First-principles data

At the HSE level, Ga2InN3 (R3) shows a calculated band gap of 2.0 eV. At the B3LYP+D3(BJ)-ATM level, Sm2Hf2O7 (Fd-3m) shows a calculated band gap of 3.8 eV. At the GW (G0W0@PBE) level, Hf3SnO8 (Amm2) shows a calculated band gap of 4.4 eV. At the BLYP level, KBiO2 (R-3m) (cell parameters taken from RbBiO2) shows a calculated band gap of 1.0 eV. According to GGA-PBEsol, Hg6SeTe5 (Cmmm) has a calculated band gap of 0.0 eV. Measurements on Si3N4 (Fd-3m) find a band gap of 4.8 eV (c (cubic)). According to GGA-PBEsol, gamma-Si3N4 has a calculated band gap of 3.3 eV. According to HSE, a two-dimensional (2D) nanosheet of HfSSe has a calculated band gap of 1.6 eV. According to HSE03, SnGe4Si7 (Cm) has a calculated band gap of 0.4 eV. According to LAK, Ni4Au5Sn3 (P3m1) has a calculated band gap of 0.0 eV. At the GLLB-SC level, a two-dimensional (2D) nanosheet of ordered Hf0.5Zr0.5O2 (+2% in-plane uniaxial strain perpendicular to the shortest lattice vector, other dimensions fixed) shows a calculated band gap of 7.6 eV. According to GGA-PBE, NiAg2In (P3m1) (at 6 gigapascals) has a calculated band gap of 0.0 eV. When PbSe0.5Te0.5 (alloy, Fm-3m) is measured, the band gap is 0.3 eV (300 K, optical gap). According to RPBE, Pb2SeTe (R-3m) has a calculated band gap of 0.8 eV. At the r²SCAN level, NbAlN2 (P-3m1) (-2.4% isotropic strain within the (0001) plane) shows a calculated band gap of 0.0 eV. According to HSE06+D3(BJ), ordered MgTe0.75Se0.25 (P-43m) has a calculated band gap of 3.0 eV. At the rSCAN level, Li2CuTeS3I (Cm) shows a calculated band gap of 1.4 eV. According to HSE06@PBE, ordered Ge0.5Si0.5O2 (I-4) (cell parameters taken from SnSiO4) has a calculated band gap of 6.2 eV. Experiment gives unstrained In0.5Ga0.5P (CuPt-ordered, R3m) a band gap of 1.85 eV (298 K, ordered alloy, smallest gap observed). According to RPBE, CuPt-type In0.5Ga0.5P (-2.4% isotropic strain within the (10-10) plane) has a calculated band gap of 0.7 eV. At the revPBE level, ordered CuTe0.5Se0.5 (P-6m2) shows a calculated band gap of 0.0 eV. Experiment gives PdIn (Pm-3m) a band gap of 0 eV (B2, a metal, no gap). At the MS2 level, PdIn (Pm-3m) shows a calculated band gap of 0.0 eV. In the lab, NaSb (P21/c) shows a band gap of 0.82 eV. At the PBE+D3(BJ) level, NaSb (Fm-3m) shows a calculated band gap of 0.0 eV. At the GLLB-SC level, InScNP (P3m1) (+1.5% isotropic strain within the (0001) plane) shows a calculated band gap of 1.9 eV. According to GFN1-xTB (tight binding), Si8CGe7 (C2) has a calculated band gap of 0.3 eV. According to HSE06@PBE, Ta3NbN4O4 (Cm) has a calculated band gap of 3.4 eV. At the GW (G0W0@PBEsol) level, InAlAs2 (R3m) (at 8 GPa) shows a calculated band gap of 1.4 eV.